MACE-MPA-0 (machine-learned potential) gives In3Ga2Sb4As (R3m) a V/N of 32.4 Å3/atom.
AM05 gives In2AlN3 (P3m1) (-2% biaxial strain parallel to (0001)) (remark: doubtful: the gap is so narrow that the bands may be inverted) a directionally averaged hole effective mass (harmonic mean) of 0.188 m_e.
PBE gives wilkmanite (Ni3Se4) (C2/m) (+4.5% biaxial strain in the (010) plane) a density of states within about 0.2 eV of the Fermi energy of 0.660 states/eV per atom, a strain energy of 23.47 meV/atom and a mean biaxial stress (tension positive) of 4.489 GPa.
rev-vdW-DF2 gives ordered Sn0.875Si0.125C (P3m1) (constrained to the Ge7SiC8 lattice) a density of states within about 0.4 eV of the Fermi energy of 0.177 states/eV per atom.
optB88-vdW gives 2H-tungsten diselenide a computed smallest valence-to-conduction band gap at the same k-point of 1.444 eV. Experimentally, it has a smallest direct gap of 1.62 eV (spectroscopic ellipsometry).
PBEsol predicts that Ni2Zn2SbAs (P4mm) (-1.5% [001] uniaxial strain, lateral dimensions fixed) has a density of states within about 0.2 eV of the Fermi energy of 0.395 states/eV per atom and a uniaxial stress (tension positive) of -3.136 GPa.
rev-vdW-DF2 predicts that ScGe2SbTe5 (P3m1) (ε_[1-100] = +1.6%, uniaxial) has a strain energy of 1.288 meV/atom and a uniaxial stress (tension positive) of 0.858 GPa.
LDA predicts that Al3P2Sb (P3m1) has a formation energy of -0.37 eV/atom.